Simulation summary

Hf₂NbAl(010) surface [No. 63], 14.8-Å-thick slab | TM | DOS within ~0.2 eV of EF 1.100 states/eV per atom
ZrTa3Ir4Si4 [Pm], Nb substituting for Ta (next to 6 Ir, 5 Si and 4 Ta), 1 in 6 | r2SCAN | DOS within ~0.4 eV of EF 0.387 states/eV per atom
Y₂Co₃Ge [No. 166] | HSE06 (remark: doubtful: the cells may be in different spin or electronic states, so their differences needn't come from the stated change) | DOS within ~0.4 eV of EF 0.561 states/eV per atom
BaSrNCl(112̄0) surface [No. 160], 15.7-Å-thick slab | r2SCAN | calculated E_gap 1.31 eV
Ba₂SnBi₂ [No. 71] | SevenNet-0 (machine-learned potential) | formation energy from the elements -0.82 eV per atom
Ru [R-3m], (0001) surface, 4.3 Å film | OFR2 | work function φ 5.01 eV; vs measured: Ru (P63/mmc): work function 5.4 eV ((0001) face)
TaPdCu₄ [No. 216], neutral palladium-on-tantalum antisite defect, 24-atom supercell, elemental reference states | HSE06 (remark: doubtful: it includes the strain energy of another functional's geometry) | E_f -0.16 eV
MnCr2WO8 [Cmmm], neutral Cr vacancy, 24-atom cell | AM05 (remark: not the ground state) | DOS within ~0.4 eV of EF 0.443 states/eV per atom | spin polarization near the Fermi level 29.31 % | total spin magnetic moment of the cell 11.05 μB | max. atomic spin moment ms 2.773 μB
Ta₃VN₄(112̄0) surface [No. 187], 5.8-Å-thick slab | HSE06 | calculated E_gap 0.00 eV
CaY₂Cu₆ [No. 191] | LDA | DOS within ~0.4 eV of EF 0.578 states/eV per atom
Ti₃Sn₂N₅(100) surface [No. 12], 20.0-Å-thick slab | PET-OMat-S (machine-learned potential) | specific surface energy -1.32 J m-2
ilmenite-type ZnTiO3 [R-3] | GLLB-SC | calculated largest gap near EF 5.351 eV | calculated energy separation between the highest filled and lowest empty states 5.351 eV; vs measured: band gap 3.06 eV
fergusonite YNbO4 [C2/c], Cd substituting for Y, 1 in 4 | HSE06 | calculated largest gap near EF 4.543 eV | calculated energy separation between the highest filled and lowest empty states 0.223 eV | total spin magnetic moment of the cell 1 μB | max. atomic spin moment ms 0.219 μB; vs measured: undoped YNbO4 (monoclinic fergusonite, C2/c): band gap 4.55 eV (powder, UV-vis diffuse reflectance)
Cd₂GePbAs₄ [No. 42] | HSE06 | DOS within ~0.4 eV of EF 0.125 states/eV per atom
Zn₂Se₃O [No. 224] | LDA | formation energy from the elements 0.07 eV per atom
VW₂Ge₃Si₃ [No. 107], aluminum substitutional on germanium (next to 1 Ge, 4 Si, 1 V and 4 W), substitution level 1/12 | PET-MAD-S 1.6 (machine-learned potential) | substitution energy -0.59 eV
Ti₂WB₂(100) surface [No. 127], 12.0-Å-thick slab | r2SCAN+D3(BJ)-ATM | specific surface energy 3.82 J m-2
Ni5Ge [C2/m], (100) surface, 11.0 Å film | HISS | calculated E_gap 0.00 eV
Al2SiO5 [Pnnm], As substituting for Si, 1 in 4 | HSE06 | unit cell dimension a 7.814 Å | length of lattice vector b 7.921 Å | unit-cell parameter c 5.614 Å | average distance from the dopant site to its 4 nearest neighbors 1.778 Å | volume change per atom 1.656 %
ordered Ta₀.₂Nb₀.₈N [No. 8] | optB88-vdW (remark: doubtful: it includes the strain energy of another functional's geometry) | formation energy from the elements -1.34 eV per atom
Co₂ZnAl₃(101) surface [No. 123], 10.9-Å-thick slab | r2SCAN (remark: doubtful) | work function φ 4.13 eV
WPt₅Zn₄(110) surface [No. 123], 5.9-Å-thick slab | r2SCAN | DOS within ~0.2 eV of EF 0.400 states/eV per atom
scrutinyite (lead dioxide), gallium substitutional on lead, substitution level 1/8 | M06-SX | calculated largest gap near EF 0.961 eV | calculated energy separation between the highest filled and lowest empty states 0.961 eV | total spin magnetic moment of the cell 1 μB | max. atomic spin moment ms 0.470 μB; vs measured: undoped PbO2 (β, P42/mnm): optical gap 1.7 eV
Li₂Y₂IBr₇ [No. 8] | r2SCAN+D3(BJ) | formation energy from the elements -2.15 eV per atom
TaSiC₂(010) surface [No. 8], 8.1-Å-thick slab | HSE06 | DOS within ~0.2 eV of EF 0.259 states/eV per atom
Sc2TiAs3 [I4/mmm] | SevenNet-0 (machine-learned potential) | formation energy from the elements -1.17 eV per atom
LiZr2N3 [P-3m1] | PBEsol (remark: doubtful: it relaxed to a cell whose proportions differ from the given one's by over 8%) | reciprocal of the direction-averaged inverse hole effective mass 0.765 m0
HgSbP [No. 156] | r2SCAN (remark: doubtful: it relaxed to a cell whose proportions differ from the given one's by over 8%) | DOS within ~0.2 eV of EF 0.251 states/eV per atom | mean magnitude of the group velocity on the Fermi surface 8.263 10⁵ m/s
Ca2YAu3 [Cmmm] | PBEsol | bulk modulus 67 GPa
Sr₄Sn₂Bi₅(001) surface [No. 10], 9.9-Å-thick slab | HSE06 | DOS within ~0.2 eV of EF 0.509 states/eV per atom
SrRhO₆I(112̄0) surface [No. 149], 5.2-Å-thick slab | MACE-MPA-0 (machine-learned potential) | specific surface energy 0.72 J m-2
B2 VRu [Pm-3m], Hf substituting for Ru, 25% Hf | r2SCAN | DOS within ~0.4 eV of EF 0.757 states/eV per atom